According to r²SCAN, MgMn2O4 (magnesium manganite) in I41/amd has an average volume per atom of 10.8 Å3/atom. Experimentally, it has a volume of 10.88 Å³/atom (diffraction).
At the HSE06+D3 level, Ge5Te6 in R-3m shows an average volume per atom of 25.4 Å3/atom.
According to r²SCAN, ReCaSr2O6 in P21/c has an average volume per atom of 13.8 Å3/atom.
According to r2SCAN+rVV10, BaSc2O2 in I4/mmm has an average volume per atom of 24.2 Å3/atom.
At the r²SCAN level, Cd3Se2S in Cmc21 shows an average volume per atom of 27.6 Å3/atom.
According to r2SCAN+U, Fe2CuSr3O8 in Pmm2 has an average volume per atom of 12.2 Å3/atom.
At the r2SCAN+rVV10 level, MnSn4 in I4/mmm shows an average volume per atom of 25.1 Å3/atom.
According to r2SCAN+rVV10, Sn3Bi2Te2S4 in R-3m has an average volume per atom of 27.6 Å3/atom.